First-principles data

orthorhombic CuBSeS (I212121) by r²SCAN -> net magnetic moment 0.00 μB/atom
rhombohedral CaTiAs2 (R-3m) by r²SCAN -> density 4.66 g/cm³, energy above competing phases -10 meV/atom, cohesive energy 4.31 eV/atom, states at Fermi level 0.20 per eV per atom
Ti4Os3Be (P4/mmm), (103) surface by r²SCAN -> work function 4.25 eV
trigonal BaLa2Co (P-3m1) by r²SCAN -> formation energy 0.04 eV/atom
cubic BAs (F-43m) by r²SCAN -> shear modulus 137 GPa, Young's modulus 310 GPa; vs observed: shear modulus = 128 GPa (zinc blende, single crystal, from measured elastic constants), Young's modulus = 388 GPa (cubic, single crystal)
orthorhombic GaAl2N3 (Cmc21) by r²SCAN -> formation energy -1.30 eV/atom
cubic Ta2NbRe (Fm-3m) by r²SCAN -> density 15.77 g/cm³, energy above competing phases 26 meV/atom, cohesive energy 7.75 eV/atom, states at Fermi level 0.76 per eV per atom
monoclinic KNa3WO5 (C2/m) by r2SCANh -> net magnetic moment 0.00 μB/atom
orthorhombic Cd3Te2S (Imm2), light: lamp, lifetime: 1, gap: HSE06, bands: semilocal by AMSET (on r2SCAN's bands) -> mobility of electrons in the cell 477.4 cm²/(V s), mobility of holes in the cell 65.3 cm²/(V s)
Hf4NiGa (P4/mcc), (101) surface by r²SCAN -> work function 3.74 eV
LiCaP (Pnma), (210) surface by r²SCAN -> ionization energy 4.26 eV
orthorhombic Mo2NiB2 (Immm) by r²SCAN -> shear modulus 196 GPa, Young's modulus 486 GPa